DFT results

* trigonal Rb2LiRhBr6 (space group No. 164), uniaxial strain ∥ [11-20]: +2%: r2SCAN average volume per atom 30.7 Å^3/atom
* Fe3PbGe2 (space group P-6m2): HSE06 average volume per atom 17.8 Å^3/atom
* triclinic MgIn2SeS2Te (space group No. 1): PBEsol average volume per atom 28.1 Å^3/atom
* Bi2Te3 (space group I41md): PBEsol average volume per atom 36.0 Å^3/atom [measured: Bi2Te3 (R-3m): volume = 33.95 Å³/atom (diffraction)]
* PtGe2 (space group Pnnm), +2.4% uniaxial strain along [001]: r2SCAN average volume per atom 17.9 Å^3/atom [measured: unstrained PtGe2 (Pnnm): volume = 17.39 Å³/atom (diffraction)]
* half-Heusler TiCoSb: r2SCAN average volume per atom 16.7 Å^3/atom
* rhombohedral Ti2CSb (space group No. 166): LDA average volume per atom 14.5 Å^3/atom
* tetragonal NbNiGe (space group No. 129): r2SCAN average volume per atom 14.2 Å^3/atom